First-principles data

Au₅Al₂ [I4/mmm] (pressure: 2.5 GPa) was studied in AM05, where its density of states within about 0.2 eV of the Fermi level equals 0.272 states/eV per atom.

Within HSE06, Ag2ZnF4 [I4/mmm] is found to have an electron effective mass of 0.45 electron masses.

AgCuAl₂S₄ [I4̄2m] (+0.5% biaxial strain parallel to (001)) was studied in SevenNet-l3i5 (machine-learned potential), where its energy relative to the unstrained cell equals 0.247 meV/atom and its mean in-plane stress, positive in tension equals 0.391 GPa.

Sn₃Mg₂Se₂Te₃ [Immm] (-0.75% biaxial strain parallel to (001)) was studied in HSE06, where its theoretical smallest direct gap equals 0.704 eV, its energy relative to the unstrained cell equals 1.010 meV/atom and its mean in-plane stress, positive in tension equals -0.769 GPa.

PuRu2Si2 [Fmmm] (+3.6% biaxial strain in the (001) plane) was studied in LDA (remark: not the ground state), where its theoretical band gap equals 0.00 eV.

NbRu₂Al₆ [Fmmm] was studied in MACE-MPA-0 (machine-learned potential), where its formation energy equals -0.49 eV per atom.

Ag₈Ga [I4/mmm] (lattice fixed to that of Ag₈Pb) was studied in PET-OMat-S (machine-learned potential), where its bulk modulus equals 54 GPa.

Fe [Fm3̄m] was studied in PBEsol, where its bulk modulus equals 298 GPa. When Fe (Im-3m) is measured, the bulk modulus is 170 GPa (isothermal).

Within rMS-RPBEl, CaIr₂In₂ [I4/mmm] (starting from the I4/mmm structure) is found to have a density of states within about 0.2 eV of the Fermi level of 0.444 states/eV per atom and an energy relative to the Fmmm structure of 1.62 meV/atom.

Within LDA, Ti₃Sn [Pm3̄m] (-0.8% biaxial strain parallel to (001)) is found to have an energy relative to the unstrained cell of 0.152 meV/atom and a mean in-plane stress, positive in tension of -0.197 GPa.

Cd₅HgS₃Te₃ [Cm] (-1.6% biaxial strain parallel to (001)) was studied in LAK, where its hole mass (harmonic mean over directions) equals 0.277 m_e.

SnCdS₂ [R3̄m] (pressure: 1.5 GPa) was studied in PBEsol, where its volume equals 21.2 Å³ per atom.

Within RS-DDH, CsScTe₂ [P6₃/mmc] is found to have a theoretical band gap of 1.50 eV.

ordered Mg₀.₅Hg₀.₅GeP₂ [I4̄] (uniaxially strained by +1.2% along [001]) was studied in TM, where its volume equals 22.0 Å³ per atom.

Within HSE06, BaCdTiSe₄ [P2₁/m] (+1% biaxial strain parallel to (100)) is found to have a theoretical band gap of 2.30 eV.

Within PBEsol, MnRh₂WO₈ [P2/m] (remark: doubtful: it relaxed to a cell whose proportions differ from the given one's by over 8%) is found to have a theoretical band gap of 0.00 eV.

Sr₂Mg₅Si₃ [P4mm] was studied in PET-MAD-S 1.6 (machine-learned potential), where its bulk modulus equals 45 GPa.

Within r2SCAN, MnFeCo₂Pd₄ [Pmm2] (lattice fixed to that of MnFeCo₂Ni₄) is found to have a theoretical band gap of 0.00 eV.

Within rVV10, NbMo₃SSe₇ [P3m1] (-1.6% biaxial strain parallel to (0001)) is found to have a volume of 20.8 Å³ per atom.

Within N12, Nb₃Ti₄Ge₄ [Immm] is found to have a density of states within about 0.4 eV of the Fermi level of 0.778 states/eV per atom.

Within PBEsol, In₆GaSb₇ [R3] is found to have a formation energy of -0.08 eV per atom.

ordered PbCd₂Se₁.₅Te₁.₅ [Cm] (pressure: 3 GPa) was studied in B3PW91, where its theoretical smallest direct gap equals 2.083 eV.

Within PET-OMat-S (machine-learned potential), MoRu₃ [Pmm2] (+2% [010] uniaxial strain, lateral dimensions fixed) is found to have an energy relative to the unstrained cell of 8.386 meV/atom and a uniaxial stress, positive in tension of 9.211 GPa.

Within MS2, double perovskite Ba₂MnWO₆ [Fm3̄m] (remark: not the ground state) is found to have a magnetic moment of 0.50 μB per atom.

Within r²SCAN+D3(BJ), HfSnS₃Se [Cm] (uniaxially strained by -0.8% along [010]) (remark: doubtful: the gap is so narrow that the bands may be crossed or inverted) is found to have a theoretical smallest direct gap of 0.711 eV.

Within MS-B86bl, TaIr7 [Fm-3m] is found to have a formation energy of -0.30 eV per atom.

Within mBEEF, Zr₂MoTe₆ [C2/m] is found to have a density of states within about 0.2 eV of the Fermi level of 0.718 states/eV per atom.

Within HSE06, Ca2SnO4 [Pbam] is found to have a longest distance from Ca to its first shell of neighbours of 2.792 Å.

Ni2Au [P-3m1] (on the lattice of Rh2Au) was studied in PBEsol+DMFT, where its theoretical band gap equals 0.00 eV.

Within r²SCAN+D3(BJ), C28H30O2S2 [P-1] (at 2 GPa) is found to have a lattice constant a of 4.709 Å, a lattice constant b of 7.559 Å, a lattice constant c of 14.56 Å, a density of 1.504 g/cm³, a mean distance to the nearest neighbour of 1.165 Å and a shortest distance from C to its first shell of neighbours of 1.079 Å. Experimentally, C28H30O2S2 (P-1) has a = 5.118, b = 7.873, c = 15.815 Å (single crystal, 293 K, single-crystal X-ray diffraction, on the paper's own axes).

Within PET-OMat-S (machine-learned potential), TiTaCo₄Pt₂ [Pmm2] is found to have a shear modulus (Hill average) of 116.1 GPa, a Young's modulus (Hill average) of 292.9 GPa, a Poisson's ratio (Hill average) of 0.261, a longitudinal speed of sound in a polycrystal of 5.161 km/s, a transverse speed of sound in a polycrystal of 2.935 km/s and an elastic Debye temperature of 411.4 K.

ordered AlAs₀.₃₇₅Sb₀.₆₂₅ [R3m] was studied in r2SCAN, where its hole mass (harmonic mean over directions) equals 0.254 m_e.